SrSi2 (P4332), (001) surface, 8.1 Å film / BLYP+D3(BJ) / vacuum work function 2.82 eV
FePd (P63/mmc), (10-10)-oriented surface, 7.0 Å film / DFT (PBEsol) / vacuum work function 5.00 eV
Ta2NbN3, (10-10) film, about 9 Å thick (on the ordered crystal's own axes) / DFT-LDA / vacuum work function 4.92 eV
orthorhombic NiGe (Pnma), (001) surface, 11.5 Å film / DFT (PBEsol) / vacuum work function 4.45 eV
ordered PtGe0.5Si0.5 (Pmc21), (010)-oriented surface, 6.0 Å film / rev-vdW-DF2 / vacuum work function 4.96 eV
graphite (C) (P63/mmc), sheet, 5 layers / hybrid DFT (HSE06) / vacuum work function 4.36 eV [experiment: C (graphene, P63/mmc): work function 4.5 eV (monolayer, UPS)]
Ba2N (R-3m), (11-20)-oriented surface, 3.9 Å film / DFT (PBEsol) / vacuum work function 1.75 eV
Ta2NbCN2 (Amm2), (010)-oriented surface, 13.8 Å film / DFT (r2SCAN) / vacuum work function 4.53 eV